Calculated properties

Compound; Symmetry; Case; Method; Remark; Result; experiment
SrCaCu2P2; P-3m1; (11-20) surface, 8.0 Å film; N12; -; ionisation energy 3.10 eV; -
rhombohedral La2CoMnO6; -; indium atom occupying a manganese lattice site, 1 out of 4; r²SCAN+rVV10; -; "near-Fermi-level density of states (DOS, window half-width ≈ 0.4 eV) 0.188 states/eV per atom; spin polarization near the Fermi level -83.31 %; M_tot per cell 22 Bohr magnetons; maximum site-projected spin moment 2.808 Bohr magnetons"; -
SrSe2; C2/c; Br substituting for Se, 1 in 16; r2SCAN; -; "calculated maximum bandgap in the neighbourhood of the Fermi energy 0.634 eV; calculated HOMO-LUMO energy gap ΔE_HL 0.000 eV"; -
tetragonal ZnAl(110) surface; No. 123; 7.9 Å thick; HSE06; -; calculated E_g 0.00 eV; -
orthorhombic RhGeTe(001) surface; No. 61; 11.5 Å thick; HSE06; -; calculated E_g 0.75 eV; -
Ti2In5; P4/mbm; Ag substituting for In (site 1 of 2), 1 in 20; HSE06; -; substitution energy 0.63 eV; -
ThSi2-type USi2; -; -; r2SCAN; -; formation enthalpy -0.27 eV per atom; formation enthalpy -128.1 kJ/mol (tellurium reaction calorimetry)
tetragonal BaTiNiAs2; No. 119; -; PBEsol; -; atomic volume 20.9 Å^3/atom; -
orthorhombic La2Pd4AuSb3; No. 21; platinum atom occupying a palladium lattice site (site 2 of 3), 1 out of 12; LDA; -; near-Fermi-level density of states (DOS, window half-width ≈ 0.4 eV) 0.468 states/eV per atom; -
monoclinic Mg3Cu8In; No. 8; neutral copper vacancy (site 6 of 6), 36-atom cell, chemical potentials of the pure elements; HSE06; doubtful: it includes the strain energy of another functional's geometry; energy of formation 0.86 eV; -
monoclinic HfTiMo2N2; No. 6; neutral boron at an interstitial site, 24-atom cell, chemical potentials of the pure elements; MS-B86bl; doubtful: it includes the strain energy of another functional's geometry; energy of formation 0.70 eV; -
cubic WAl12; No. 204; -; AM05; -; near-Fermi-level density of states (DOS, window half-width ≈ 0.4 eV) 0.333 states/eV per atom; -
tetragonal Ba4SbTe2Cl; No. 139; -; MACE-MPA-0 (machine-learned potential); without LO-TO splitting; highest-frequency Γ mode without LO–TO splitting 113 cm⁻¹; -
TiTaMo4; Cmmm; (010) surface, 19.1 Å film; PET-OMat-S (machine-learned potential); -; surface energy σ 3.57 J m⁻²; -
tetragonal Ru4FeIr4(101) surface; No. 139; 10.2 Å thick; r2SCAN; doubtful; workfunction 4.92 eV; -
trigonal MgHf2Ni4Al(10-10) surface; No. 164; 7.1 Å thick; r2SCAN; -; "average nearest-neighbor distance 2.411 Å; slab thickness between the outermost nuclei 5.738 Å; shortest interatomic distance 2.337 Å"; -